formula & space group & case & method & remark & result & observed \\
\hline
CuO (copper monoxide) & P6_3/mmc & at 1.5 GPa & PBE+D3(BJ) & - & lattice constant a 3.202 Å; lattice constant c 16.43 Å; density 5.435 g/cm³; mean distance to the nearest neighbour 1.849 Å; shortest distance from Cu to its first shell of neighbours 1.848 Å; longest distance from Cu to its first shell of neighbours 1.849 Å & CuO (C2/c) at ambient pressure: density 6.4 g/cm³ (293 to 298 K) \\
W2CrO9 & Cmmm & - & PBE & - & volume 13.4 Å³/atom & - \\
rutile (titanium(IV) oxide) & - & +2% uniaxial strain along [001] & Buckingham (force field) & - & volume 10.2 Å³/atom & unstrained TiO2 (P42/mnm): volume 10.40 Å³/atom (diffraction) \\
Au2CaO4 & I4_1/a & - & PBEsol & - & volume 13.0 Å³/atom & volume 12.86 Å³/atom (diffraction) \\
Bi2Sb2SeTe5 & Cm & +3% uniaxial strain along [010] & PBE+D3(BJ) & - & energy relative to the unstrained cell 4.298 meV/atom; uniaxial stress, positive in tension 1.426 GPa & - \\
ZnSiN2 (zinc silicon nitride) & R3m & - & HSE06@PBE & - & calculated smallest direct gap 2.055 eV & - \\
MnTe (manganese monotelluride) & P6_3/mmc & at 2 GPa & PBEsol & - & lattice constant a 3.926 Å; lattice constant c 6.131 Å; density 7.408 g/cm³; mean distance to the nearest neighbour 2.736 Å; shortest distance from Mn to its first shell of neighbours 2.736 Å; longest distance from Mn to its first shell of neighbours 3.065 Å & MnTe (hexagonal, P63/mmc) at ambient pressure: density 6 g/cm³ (298 K); MnTe (α, NiAs type, P63/mmc) at ambient pressure: a = 4.147, c = 6.711 Å (298 K) \\
NiPt & R-3m & - & PBE & - & energy of formation -0.05 eV/atom & NiPt (P4/mmm): formation enthalpy -19 kJ/mol (298 K, calorimetry) \\
AlSb (aluminium antimonide) & P4/mmm & - & SCAN & doubtful & density of states within about 0.2 eV of the Fermi level 0.466 states/eV per atom; mean Fermi velocity 9.780 10⁵ m/s & - \\
GeTe (germanium(II) telluride) & - & two-dimensional crystal & PBEsol & - & calculated band gap 0.59 eV & - \\
ZrSiO4 (zirconium(IV) silicate) & P-4m2 & on the lattice of ZrTiO4 & GW (G0W0 from PBEsol) & - & calculated smallest direct gap 2.155 eV & - \\
AlAs4Ga6P3 & R3m & - & PET-OMat-S (machine-learned potential) & - & shear modulus (Hill average) 42.00 GPa; Young's modulus (Hill average) 104.1 GPa; elastic constant C11 128.5 GPa; elastic constant C12 38.48 GPa; elastic constant C13 30.95 GPa; elastic constant C33 140.6 GPa & - \\
Ge2SiN4 & P21/m & +1.5% biaxial strain in the (001) plane, other dimensions held & SevenNet-l3i5 (machine-learned potential) & - & energy relative to the unstrained cell 7.018 meV/atom; mean in-plane stress, positive in tension 6.114 GPa & - \\
Al8NP7 & R3m & - & LDA & - & volume 18.7 Å³/atom & - \\
ordered Mg0.5Zn0.5O & P-4m2 & +3.6% shear strain between [110] and [001] & PET-OMat-S (machine-learned potential) & - & lowest optical phonon at the zone centre (negative if imaginary) 110.7 cm⁻¹ & - \\
In5P4As & I-4 & - & PBEsol & - & transverse speed of sound in a polycrystal 2.507 km/s; elastic Debye temperature 281.4 K & - \\